Q: What does PET-MAD-S 1.6 (machine-learned potential) give for NaCuS [P4/nmm] (+3% biaxial strain in the (001) plane)?
A: The average volume per atom is 17 Å^3/atom.

Q: What does PBEsol give for HfSnSe4 [P-4m2] (at 0.5 GPa)?
A: The average volume per atom is 24 Å^3/atom.

Q: What does PET-OMat-S (machine-learned potential) give for ordered SrHf0.5Ti0.5O3 [Pmm2]?
A: The average volume per atom is 13 Å^3/atom.

Q: What does PBE give for LiInO2 [P-6m2]?
A: The average volume per atom is 13 Å^3/atom.

Q: What does PBEsol give for AgSrLaTeO6 [F-43m]?
A: The average volume per atom is 14 Å^3/atom.

Task: estimate the SevenNet-0 (machine-learned potential) result for ordered CoGe0.4Si0.6 [P4/mmm].
Answer: average volume per atom 11 Å^3/atom

Task: estimate the rSCAN result for diamond cubic Si [Fd-3m].
Answer: average volume per atom 20 Å^3/atom
When it is measured, the volume is 20.02 Å³/atom (diffraction).

Q: What does CHGNet 0.3.0 (machine-learned potential) give for ZnMn2Te4 [Fd-3m]?
A: The average volume per atom is 28 Å^3/atom.